Simulation summary

[PBE0@PBE] α-cristobalite-like CO2, under 4 GPa: theoretical band gap = 9.79 eV
[HSEsol] Li4SrSe2I2 (P4/mmm), +2% uniaxial strain along [110], other dimensions held: theoretical band gap = 3.02 eV
[HSEsol] Cu2O (Pn-3m): theoretical band gap = 2.10 eV [experimental value: band gap = 2.17 eV (cuprite)]
[HSE06@PBE] tetragonal ZnLiKS2 (I-4m2, tetragonal): theoretical band gap = 3.71 eV
[GLLB-SC] delafossite YCuO2 (R-3m, rhombohedral), +4.5% shear deformation between [0001] and [1-100]: theoretical band gap = 4.90 eV [experimental value: unstrained YCuO2 (phase not stated): optical gap = 3.5 eV]
[r²SCAN] As2Sb2SeTe5 (Pm), -1% biaxial strain in the (001) plane (remark: doubtful: the k-points may have missed a band edge, or a crossing of bands): theoretical band gap = 0.24 eV
[HSE06@PBE] tetragonal Zr2CaBaO6 (P4/mmm, tetragonal), lattice parameters set to BaSrZr2O6 values: theoretical band gap = 5.10 eV
[GGA-PBE] cubic K4Br3Cl (Pm-3m, cubic): theoretical band gap = 4.46 eV
[GW (G₀W₀@PBE)] trigonal AlGa2As3 (P3m1, trigonal), +1% strain applied along the [11-20] axis: theoretical band gap = 1.08 eV
[WC] trigonal LiNaS2 (P3m1, trigonal), ε_biax = +1.5% in the (0001) plane: theoretical band gap = 1.18 eV
[GGA-PBEsol] rhombohedral AlScN2 (R-3m, rhombohedral), under biaxial strain of +2% in the (0001) plane, other dimensions fixed: theoretical band gap = 0.43 eV
[GGA-PBEsol] cubic Ni2FeSe4 (Fd-3m, cubic), lattice parameters set to FeNi2S4 values: theoretical band gap = 0.00 eV [experimental value: unstrained Ni2FeSe4 (C2/m): band gap = 0 eV (metallic, no gap)]